{"compound": "tetragonal AlGaLa2O6", "space_group": "P4/mmm, No. 123", "method": "PBEsol", "unit cell dimension a [Å]": 3.819, "c-axis length [Å]": 7.640, "density [g/cc]": 7.012, "mean nearest-neighbour distance [Å]": 2.049}
{"compound": "GaTiTaO6", "space_group": "P42nm", "system": "at 2.5 GPa", "method": "PBE", "unit cell dimension a [Å]": 4.660, "c-axis length [Å]": 9.044, "density [g/cc]": 6.672, "mean nearest-neighbour distance [Å]": 1.976, "distance from tantalum to the closest atom in its first coordination shell [Å]": 1.990, "maximum first-shell Ta–neighbour separation r_max [Å]": 2.006}
{"compound": "rhombohedral MnGeO3 (manganese metagermanate)", "space_group": "R3c, No. 161", "system": "under 7.5 GPa pressure", "method": "r2SCAN", "remark": "not the ground state", "unit cell dimension a [Å]": 5.097, "c-axis length [Å]": 12.76, "density [g/cc]": 6.093, "mean nearest-neighbour distance [Å]": 1.902, "distance from germanium to the closest atom in its first coordination shell [Å]": 1.863, "maximum first-shell Ge–neighbour separation r_max [Å]": 1.921, "measured": "MnGeO3 (orthopyroxene (enstatite type), Pbca) at ambient pressure: density = 4.777 g/cm³ (X-ray lattice constants)"}
{"compound": "monoclinic ZnSnF6 (zinc hexafluorostannate)", "space_group": "Pm, No. 6", "system": "biaxially strained by +2% in the (100) plane", "method": "PBE+D3(BJ)", "unit cell dimension a [Å]": 4.175, "lattice constant b [Å]": 5.778, "c-axis length [Å]": 5.036, "density [g/cc]": 4.518, "mean nearest-neighbour distance [Å]": 1.953, "distance from tin to the closest atom in its first coordination shell [Å]": 1.974}
{"compound": "orthorhombic IrRu2HfO8", "space_group": "Pmmm, No. 47", "system": "biaxially strained by +3% in the (100) plane", "method": "PBE", "unit cell dimension a [Å]": 3.111, "lattice constant b [Å]": 6.732, "c-axis length [Å]": 6.752, "density [g/cc]": 8.231, "mean nearest-neighbour distance [Å]": 2.024, "distance from iridium to the closest atom in its first coordination shell [Å]": 2.022}
{"compound": "monoclinic WZrGe4", "space_group": "P2, No. 3", "system": "biaxially strained by +0.5% in the (001) plane", "method": "PBE", "unit cell dimension a [Å]": 6.905, "lattice constant b [Å]": 5.052, "c-axis length [Å]": 8.701, "density [g/cc]": 9.283, "mean nearest-neighbour distance [Å]": 2.681, "distance from tungsten to the closest atom in its first coordination shell [Å]": 2.669}
{"compound": "Au", "space_group": "Fm-3m", "system": "at 8 GPa", "method": "PBEsol", "unit cell dimension a [Å]": 4.027, "density [g/cc]": 20.03, "mean nearest-neighbour distance [Å]": 2.848, "distance from gold to the closest atom in its first coordination shell [Å]": 2.848, "maximum first-shell Au–neighbour separation r_max [Å]": 2.848, "ΔV/V0 [%]": -3.957, "measured": "Au (Fm-3m) at ambient pressure: density = 19.32 g/cm³ (cast); Au (face-centered cubic, Fm-3m) at ambient pressure: a = 4.07 Å (293 K, printed as angstrom, possibly old kX scale)"}
{"compound": "orthorhombic MoNb", "space_group": "Cmmm, No. 65", "system": "biaxially strained by +3% in the (100) plane", "method": "PBEsol", "unit cell dimension a [Å]": 3.126, "lattice constant b [Å]": 4.683, "c-axis length [Å]": 4.615, "density [g/cc]": 9.283, "mean nearest-neighbour distance [Å]": 2.787, "distance from niobium to the closest atom in its first coordination shell [Å]": 2.787}
{"compound": "trigonal ZrSi3C2Ge2", "space_group": "P3m1, No. 156", "system": "under 15 GPa pressure", "method": "PBEsol", "unit cell dimension a [Å]": 2.996, "c-axis length [Å]": 13.75, "density [g/cc]": 5.355, "mean nearest-neighbour distance [Å]": 2.071, "distance from zirconium to the closest atom in its first coordination shell [Å]": 2.573, "maximum first-shell Zr–neighbour separation r_max [Å]": 2.996}
{"compound": "In4Al2P5Sb", "space_group": "Pm", "system": "-3% uniaxial strain along [001]", "method": "PBEsol", "unit cell dimension a [Å]": 7.227, "lattice constant b [Å]": 4.153, "c-axis length [Å]": 9.801, "density [g/cc]": 4.459, "mean nearest-neighbour distance [Å]": 2.449, "distance from antimony to the closest atom in its first coordination shell [Å]": 2.610}
{"compound": "orthorhombic La2K2Sb2O", "space_group": "Imm2, No. 44", "method": "PBE", "unit cell dimension a [Å]": 4.943, "lattice constant b [Å]": 4.970, "c-axis length [Å]": 17.66, "density [g/cc]": 4.711, "mean nearest-neighbour distance [Å]": 2.817}
{"compound": "hexagonal Mo3TaS8", "space_group": "P-6m2, No. 187", "method": "rev-vdW-DF2", "unit cell dimension a [Å]": 3.208, "c-axis length [Å]": 24.54, "density [g/cc]": 5.507, "mean nearest-neighbour distance [Å]": 2.426}
{"compound": "delafossite CoPdO2", "space_group": "R-3m, No. 166", "method": "PBEsol", "unit cell dimension a [Å]": 2.813, "c-axis length [Å]": 17.63, "density [g/cc]": 8.134, "mean nearest-neighbour distance [Å]": 1.909, "distance from oxygen to the closest atom in its first coordination shell [Å]": 1.885, "maximum first-shell O–neighbour separation r_max [Å]": 1.983, "measured": "a = 2.831, c = 17.746 Å (delafossite 3R, hexagonal setting, powder X-ray diffraction)"}
{"compound": "AlCl3", "system": "sheet", "method": "r2SCAN", "unit cell dimension a [Å]": 5.946, "mean nearest-neighbour distance [Å]": 2.323, "z_max − z_min of the atomic positions [Å]": 2.651, "distance from chlorine to the closest atom in its first coordination shell [Å]": 2.323, "maximum first-shell Cl–neighbour separation r_max [Å]": 2.323}
{"compound": "tetragonal PbZrBa2O6", "space_group": "P4/mmm, No. 123", "method": "PBEsol", "unit cell dimension a [Å]": 4.233, "c-axis length [Å]": 8.423, "density [g/cc]": 7.360, "mean nearest-neighbour distance [Å]": 2.271, "distance from oxygen to the closest atom in its first coordination shell [Å]": 2.057, "maximum first-shell O–neighbour separation r_max [Å]": 2.154}
{"compound": "monoclinic Ni6Pd2Ge7Si", "space_group": "Pm, No. 6", "system": "biaxially strained by +0.5% in the (001) plane", "method": "r2SCAN", "unit cell dimension a [Å]": 5.465, "lattice constant b [Å]": 3.466, "c-axis length [Å]": 11.74, "density [g/cc]": 8.225, "mean nearest-neighbour distance [Å]": 2.353, "distance from nickel to the closest atom in its first coordination shell [Å]": 2.234}
{"compound": "hexagonal AuHfGe", "space_group": "P-62m, No. 189", "system": "under 2 GPa pressure", "method": "PBEsol", "unit cell dimension a [Å]": 6.776, "c-axis length [Å]": 3.952, "density [g/cc]": 14.20, "mean nearest-neighbour distance [Å]": 2.624, "⟨d⟩ from the Au site to its 12 NNs [Å]": 2.919}
{"compound": "TiSiP2I2", "space_group": "Pm", "system": "at 0.5 GPa", "method": "r²SCAN+D3(BJ)", "unit cell dimension a [Å]": 6.386, "lattice constant b [Å]": 3.553, "c-axis length [Å]": 6.775, "density [g/cc]": 4.233, "mean nearest-neighbour distance [Å]": 2.454, "distance from titanium to the closest atom in its first coordination shell [Å]": 2.447}
{"compound": "Cu2WS2Se2", "space_group": "Fmm2", "system": "+1.6% uniaxial strain along [010]", "method": "PBE+D3(BJ)", "unit cell dimension a [Å]": 7.575, "lattice constant b [Å]": 7.940, "c-axis length [Å]": 10.14, "density [g/cc]": 5.803, "mean nearest-neighbour distance [Å]": 2.297, "distance from selenium to the closest atom in its first coordination shell [Å]": 2.373}
{"compound": "ilmenite TiFeO3", "space_group": "R-3", "method": "PBE", "unit cell dimension a [Å]": 5.084, "c-axis length [Å]": 14.10, "density [g/cc]": 4.790, "mean nearest-neighbour distance [Å]": 1.935, "distance from oxygen to the closest atom in its first coordination shell [Å]": 1.903, "maximum first-shell O–neighbour separation r_max [Å]": 2.162, "measured": "a = 5.093, c = 14.055 Å (ilmenite), density = 4.7 g/cm³ (ilmenite, specific gravity)"}
{"compound": "alpha-cristobalite-like CO2", "space_group": "P41212", "method": "PBEsol", "unit cell dimension a [Å]": 4.029, "c-axis length [Å]": 5.596, "density [g/cc]": 3.219, "mean nearest-neighbour distance [Å]": 1.374, "measured": "CO2 (cubic, Pa-3): density = 1.56 g/cm³ (194 K)"}
{"compound": "defect chalcopyrite mercury gallium selenide", "space_group": "I-4, No. 82", "method": "PBEsol", "unit cell dimension a [Å]": 5.728, "c-axis length [Å]": 10.81, "density [g/cc]": 6.141, "mean nearest-neighbour distance [Å]": 2.457, "distance from gallium to the closest atom in its first coordination shell [Å]": 2.424, "maximum first-shell Ga–neighbour separation r_max [Å]": 2.430, "measured": "a = 5.715, c = 10.78 Å (defect chalcopyrite, 298 K), density = 6.1 g/cm³ (direct experimental density, not x-ray)"}
{"compound": "orthorhombic Al9NbTa2", "space_group": "Fmmm, No. 69", "method": "PBE", "unit cell dimension a [Å]": 5.456, "lattice constant b [Å]": 8.593, "c-axis length [Å]": 16.37, "density [g/cc]": 6.038, "mean nearest-neighbour distance [Å]": 2.725, "distance from tantalum to the closest atom in its first coordination shell [Å]": 2.725}
{"compound": "tetragonal TiSe2 (titanium diselenide)", "space_group": "P42/nmc, No. 137", "system": "under 2 GPa pressure", "method": "PBE", "unit cell dimension a [Å]": 4.433, "c-axis length [Å]": 6.412, "density [g/cc]": 5.423, "mean nearest-neighbour distance [Å]": 2.561, "⟨d⟩ from the Ti site to its 4 NNs [Å]": 2.561, "measured": "TiSe2 (hexagonal, P-3m1) at ambient pressure: density = 5.26 g/cm³"}
{"compound": "orthorhombic TiZrSi4", "space_group": "F222, No. 22", "system": "+0.8% uniaxial deformation along [010]", "method": "PBE", "unit cell dimension a [Å]": 4.967, "lattice constant b [Å]": 8.580, "c-axis length [Å]": 8.791, "density [g/cc]": 4.458, "mean nearest-neighbour distance [Å]": 2.607, "distance from titanium to the closest atom in its first coordination shell [Å]": 2.638}
{"compound": "cubic Bi4Ni3O6F6", "space_group": "I-43m, No. 217", "method": "PBE+U", "unit cell dimension a [Å]": 8.302}
{"compound": "B82 InNi2", "system": "under 6 GPa pressure", "method": "r2SCAN", "unit cell dimension a [Å]": 4.222, "c-axis length [Å]": 5.121, "density [g/cc]": 9.753, "mean nearest-neighbour distance [Å]": 2.479, "measured": "InNi2 (B8_2, P63/mmc) at ambient pressure: a = 4.19, c = 5.16 Å"}
{"compound": "InAl5N5Sb", "space_group": "P3m1", "system": "+1% biaxial strain in the (0001) plane", "method": "PBEsol", "unit cell dimension a [Å]": 3.199, "c-axis length [Å]": 18.43, "density [g/cc]": 4.490, "mean nearest-neighbour distance [Å]": 1.988, "distance from antimony to the closest atom in its first coordination shell [Å]": 2.888, "maximum first-shell Sb–neighbour separation r_max [Å]": 3.365}
{"compound": "tetragonal Ga8Ni4Ho", "space_group": "I4/mmm, No. 139", "method": "PBE", "unit cell dimension a [Å]": 8.584, "c-axis length [Å]": 5.155}
{"compound": "rhombohedral Co3Th", "space_group": "R-3m, No. 166", "method": "PBEsol", "unit cell dimension a [Å]": 4.889, "c-axis length [Å]": 24.49, "density [g/cc]": 12.05, "mean nearest-neighbour distance [Å]": 2.520, "distance from thorium to the closest atom in its first coordination shell [Å]": 2.823, "maximum first-shell Th–neighbour separation r_max [Å]": 3.371, "measured": "a = 5.03, c = 24.54 Å (rhombohedral)"}
{"compound": "trigonal Ga4Se3S", "space_group": "P3m1, No. 156", "system": "-1% uniaxial deformation along [1-100]", "method": "PBE+D3(BJ)", "unit cell dimension a [Å]": 3.712, "c-axis length [Å]": 15.79, "density [g/cc]": 4.799, "mean nearest-neighbour distance [Å]": 2.438, "distance from gallium to the closest atom in its first coordination shell [Å]": 2.384, "maximum first-shell Ga–neighbour separation r_max [Å]": 2.470}
{"compound": "tetragonal AlAg2Li", "space_group": "P4/mmm, No. 123", "system": "biaxially strained by +1.5% in the (001) plane", "method": "PBE", "unit cell dimension a [Å]": 3.262, "c-axis length [Å]": 6.133, "density [g/cc]": 6.353, "mean nearest-neighbour distance [Å]": 2.767, "distance from lithium to the closest atom in its first coordination shell [Å]": 2.764, "maximum first-shell Li–neighbour separation r_max [Å]": 2.764}